DFT results

Formula  Symmetry  Case  Functional  Result  lab value
LuYOsAu  F-43m  -  PET-MAD-S 1.6 (machine-learned potential)  Voigt–Reuss–Hill shear modulus 36.85 GPa; modulus of elasticity (Hill average) 99.28 GPa; elastic stiffness c11 142.3 GPa; elastic stiffness c12 91.10 GPa; elastic stiffness c44 47.04 GPa; Poisson's ratio from the Hill-averaged bulk and shear moduli 0.347  -
SrAg2Zn2  I4/mmm  -  PET-OMAD-S (machine-learned potential)  Voigt–Reuss–Hill shear modulus 15.10 GPa; modulus of elasticity (Hill average) 41.69 GPa; elastic stiffness c11 87.15 GPa; elastic stiffness c12 27.97 GPa; elastic stiffness c13 57.36 GPa; elastic stiffness c33 72.47 GPa  -
W3MoS8  P-6m2  -  rVV10  Voigt–Reuss–Hill shear modulus 38.21 GPa; modulus of elasticity (Hill average) 94.38 GPa; elastic stiffness c11 221.5 GPa; elastic stiffness c12 53.65 GPa; elastic stiffness c13 12.91 GPa  -
AlSb  F-43m  -  PBEsol  Voigt–Reuss–Hill shear modulus 28.74 GPa; modulus of elasticity (Hill average) 73.19 GPa; elastic stiffness c11 80.38 GPa; elastic stiffness c12 40.55 GPa; elastic stiffness c44 36.74 GPa  shear modulus = 31.9 GPa, Young's modulus = 83 GPa (polycrystal, 298 K), C11 = 89.4 GPa (300 K), C12 = 43.41 GPa (single crystal, 298 K), C44 = 41.55 GPa (sphalerite, 300 K, ultrasonic wave propagation)
calcium bromide  Pnnm  on the lattice of CaCl2  PBEsol  Voigt–Reuss–Hill shear modulus 8.54 GPa; modulus of elasticity (Hill average) 24.16 GPa; Poisson's ratio from the Hill-averaged bulk and shear moduli 0.414; polycrystalline P-wave velocity 3.816 km s⁻¹; v_t (polycrystal) 1.462 km s⁻¹  -
Sr2NiOsO6  P4/mmm  -  PET-OMat-S (machine-learned potential)  Voigt–Reuss–Hill shear modulus 62.13 GPa; modulus of elasticity (Hill average) 159.8 GPa; elastic stiffness c11 199.8 GPa; elastic stiffness c12 86.70 GPa; elastic stiffness c13 78.55 GPa; elastic stiffness c33 234.5 GPa  -
CdZnGeO4  Imma  -  MACE-MPA-0 (machine-learned potential)  Voigt–Reuss–Hill shear modulus 44.77 GPa; modulus of elasticity (Hill average) 121.1 GPa  -
AgCu3As4S4  Pm  -  PET-OMat-S (machine-learned potential)  Voigt–Reuss–Hill shear modulus 22.90 GPa; modulus of elasticity (Hill average) 61.11 GPa  -